First-principles data

[DFT-PBE] trigonal NbSi2 in P3_212, neutral vacancy on the Nb sublattice, 27-atom cell: density of states within about 0.4 eV of the Fermi level = 0.323 states/eV per atom
[DFT (LDA)] orthorhombic ordered GeS0.5Se0.5 in Pmc2_1: calculated band gap = 0.84 eV; vs expt.: GeS0.5Se0.5 (alloy, Pnma): band gap = 1.38 eV (polarised absorption and photoreflectance)